[r2SCAN+rVV10] p(2×1)-O/Mo(110) (0.5 ML, threefold hollow), C atom (in C4H10AlO; bonded to 3 H and C; one of 2 alike) of reacted AlMe2(OiPr) (split into C4H10AlO (on Mo and O) and CH3 (on Mo)), adsorbate coverage of 0.89 per nm² (remark: other products may be lower): length of the C–H bond = 1.09 Å, C–C bond length = 1.51 Å, z coordinate relative to the highest non-hydrogen atom of the slab without adsorbate = 2.9 Å
[harmonic transition-state theory on optB88-vdW//rev-vdW-DF2] surface reaction CF3C(O)2CHC(CF3)O_ads → CHC(CF3)O_ads + CF3C(O)O_ads over Rh(211) (remark: the same calculation in rev-vdW-DF2 missed its lab check on barriers): log10 of the forward rate constant in s⁻¹ at 200 °C = 9.3, log10 of the forward rate constant in s⁻¹ at 300 °C = 10.0, log10 of the forward rate constant in s⁻¹ at 400 °C = 10.6, 300 °C reverse rate constant per site at unit coverages, log10(k/s⁻¹) = -1.2
[TASK on r2SCAN+rVV10 geometries] T-phase (P4mm) PbTiO3 (001) layer between two grounded Ag (001) contacts, 17 cation planes thick, ending in PbO, fcc Ag strained to fit the film, abrupt single-domain model (remark: the same calculation in r2SCAN+rVV10 missed its lab check; the electrode is strained by up to 5.0%; sensitive to the k-mesh; a band edge is near the Fermi level in r2SCAN+rVV10, so carriers may spill into the film; includes any change in the interface's bonding): change in electron barrier height on polarisation reversal (pointing away from the electrode minus towards it) = 1.71 eV
[r2SCAN] amorphous InGaZnO4, O atom (bonded to 3 Zn; to 4 Zn without the defect; 1.79 Å from the defect) at an O vacancy (charge +2; the missing O was bonded to 1 Ga and 2 Zn; nearest metals Zn at 1.9 Å, Ga at 2.1 Å, Zn at 2.6 Å, Zn at 2.8 Å and Zn at 3.3 Å) (remark: such values missed their lab check; a learned potential made the glass): ¹⁷O quadrupole coupling constant (C_Q) = 3.61 MHz, quadrupolar asymmetry = 0.48
[B2GP-PLYP-D3(BJ)//ωB97X-D3(BJ)] gaseous Fe(CO)3(NCMe), name: (acetonitrile)tricarbonyliron (remark: not checked against measurements; spin-contaminated; an electronic state is unsure): vertical electron affinity EA_v = -0.05 eV
[r2SCAN] a-In–Ga–Zn–O with cation ratio In:Ga:Zn = 2:2:1, O atom (bonded to 2 In and 1 Ga at 1.81 to 2.24 Å), defect-free, melt-quenched sample 5 (remark: such values missed their lab check; a learned potential made the glass): ¹⁷O quadrupole coupling constant (C_Q) = 4.81 MHz, quadrupolar asymmetry = 0.53
[r2SCAN+rVV10] tetramethylethylenediamine adsorbed on hydroxylated α-Al2O3(0001), with 15.3 bridging OH per nm², intact molecule, surface coverage 0.73 nm^-2: Bader charge on the adsorbate (net, positive for electron loss) = 0.07 e, change in vacuum level on adsorption = -0.05 eV
[RPBE] La3Al in Pm-3m (remark: the lattice has imaginary phonons at 295 K in one or more functionals): a-axis length = 5.048 Å [lab value: a = 5.059 Å (single crystal, 300 K, single-crystal X-ray diffraction)]
[ωB97X-D3(BJ)] gaseous CH3C(O)CHC(CH3)OSiH2SiH3: dipole moment μ = 3.68 D
[r2SCAN+rVV10] 2D SnSe (monolayer, SnS prototype), biaxial strain: +2%, polarization reversal: uniform, lattice: fixed (remark: not checked against measurements): polarization switching barrier = 95.97 meV per 4-atom cell
[harmonic transition-state theory on RPBE//rev-vdW-DF2] dissociation of adsorbed C2H6 into 2 adsorbed CH3 on Ni(111): 300 °C reverse rate constant per site at unit coverages, log10(k/s⁻¹) = -3.0, log10 of the reactive uptake coefficient per gas-surface collision at T = 300 °C = -25.9
[HSE06-D3(BJ)//r2SCAN+rVV10] clean In2O3(111), bixbyite (D5_3) structure, ligand transfer O* + BF3 → O-BF2* + F*, which hands F to a top In atom (originally bonded to 5 O), 1.78 nm² surface cell (remark: not checked against measurements): pre-reaction adsorption energy, negative for a bound state = -1.89 eV
[rev-vdW-DF2] the reaction CH3CH2CH2CH* → CH3CH2CH2C* + H* on Si-terminated tetragonal WSi2(112): TS C···H distance (bond cleavage) = 1.63 Å, magnitude of the TS imaginary frequency with the slab atoms held fixed = 790 1/cm, Bader charge on the adsorbate in the transition state (net) = -1.57 e, ZPE correction to Ea,fwd = -0.15 eV
[LDA] layered perovskite Sr2TiO4 (Ruddlesden-Popper type) with Ca occupying 1 of the Sr sites in every 4 formula units, stress-free, space group Cm, the ideal Ruddlesden-Popper cell's axes a ≤ b, single domain at 0 K and fixed strain (remark: the same calculation in r2SCAN+rVV10 missed its lab check; the cell is polar, so this may be a frozen ferroelectric's response): orientationally averaged static dielectric constant = 48.7, static dielectric tensor component εaa = 66.0, static relative permittivity along the b axis = 60.8, total (ionic + electronic) dielectric constant in the c direction = 19.4
[ωB97M-V/SMD//B3LYP-D4] aqueous cleavage of the Si-O bond of Si(CH3)3-OSi(OH)3 (a cluster model of a silylated oxide or low-k film) by water (helped by acetic acid), direct mechanism with no adduct intermediate, 3 additional explicit waters, etchant concentration 1 mol/L (remark: this method missed its lab check): ΔE_elec of the reactant complex vs. separated reactants = -58.9 kJ mol⁻¹, electronic energy of the transition state relative to the separated reactants (Si-O forms, Si-O breaks and H transfer) = 36.8 kJ/mol, relative electronic energy of the product complex (separated reactants set to zero) = -36.8 kJ mol⁻¹
[transition-state theory on HSE06-D3(BJ)//r2SCAN+rVV10] Si0.5Ge0.5(100), with OH on each dimer's Si and H on its Ge, on alternate sides of the row, reaction aniline → NHPh* + H* (by N-H scission, opening one of the surface's Si-Ge bonds), 1.22 nm² surface unit cell, gas-phase pressure of 10 Pa (remark: r2SCAN+rVV10 missed its lab check on sticking probabilities; a higher saddle may lie on the way; one random arrangement of the alloy): kB T² d ln k/dT for the reaction from the adsorbed state at 250 °C = 0.95 eV, log10 k_fwd (k_fwd in s⁻¹, adsorbed reactant) at 250 °C = 2.9, log10(k_rev/s⁻¹) at 250 °C = 1.8, log10 of the one-way (forward) rate per site in s⁻¹ at 250 °C, with no reverse reaction = -3.4
[r2SCAN] TaSi2 in P6222, interstitial Mo (remark: not checked against measurements): heat of solution of Mo from bulk molybdenum = 5.14 eV
[HSE06] diamond-cubic germanium in Fd-3m, Sn at a substitutional site complexed with Si at a substitutional site, C_3v configuration in the 0 charge state, lattice constants fixed at measured values: mean bond length d_Si–Ge from the defect Si to its 3 nearest Ge atoms (64-atom host supercell, 1×1×1 k-mesh) = 2.391 Å
[PBE0-D3(BJ)//ωB97X-D3(BJ)] gas-phase ion-pair formation e⁻ + ZnCpEt → ZnCp⁻ + C2H5⁺ + e⁻ (remark: not checked against measurements): reaction threshold energy from thermochemistry at 0 K = 9.08 eV
[ωB97X-D3(BJ)] vapor-phase conversion of Al(CH3)2Cl and SiCl4 into Al(CH3)Cl2 and SiCl3CH3 by exchange of ligands: new Al–Cl bond length in the first product = 2.09 Å, Mayer bond order (MBO) of the newly formed Al–Cl bond in the first product = 1.21, net atomic charge of Al in the first product by Hirshfeld partitioning = 0.56 e, length of the newly formed Si–C bond in the second product = 1.84 Å, Si–C Mayer bond order in the second product (new bond) = 1.18, Hirshfeld atomic charge of Si in the second reaction product = 0.36 e
[r2SCAN with semicore states] a-In–Ga–Zn–O with cation ratio In:Ga:Zn = 2:1:1, O atom (bonded to 3 In and 1 Zn at 1.96 to 2.42 Å), defect-free, melt-quenched sample 6 (remark: such values missed their lab check; a learned potential made the glass): ¹⁷O quadrupole coupling constant (C_Q) = 3.22 MHz
[r2SCAN with HSE06 band edges] A-type lanthanum sesquioxide, N-for-O substitution, 1a site, nearest neighbours 6 La + 6 O, d_avg = 2.94 Å (remark: this method missed its lab check on levels): zero-phonon transition energy for electron capture by the q = 0 defect = 2.99 eV, Franck-Condon shift dFC for capture of an electron by a center of charge 0 = 0.80 eV, average phonon energy for electron capture in charge state 0 = 44 meV, Huang–Rhys factor (lower bound) for electron capture in the 0 charge state = 18.4, classical barrier for nonradiative electron capture in the 0 charge state = 1.49 eV, emission linewidth at 300 K for electron capture by the 0 charge state = 0.53 eV
[rev-vdW-DF2//r2SCAN+rVV10] HfF4(100) carrying one additional HfF4 formula unit, reaction Hf* + 4 F* + 2 Al(CH3)3(g) → HfF2(CH3)2(g) + 2 AlF(CH3)2(g) at the added Hf atom (originally bonded to 6 F), 1.52 nm² surface cell (remark: r2SCAN+rVV10 missed its lab check on which materials etch): ΔE_overall per atom removed = 1.75 eV
[HSE06 on r2SCAN+rVV10 geometries] freestanding ZnO thin film with (100) surfaces and 5 cation layers derived from the Fm-3m rocksalt structure, pristine surface (remark: not checked against measurements; the k-mesh can miss a band edge): Eea relative to the bulk conduction-band edge (mean of both sides) = 3.19 eV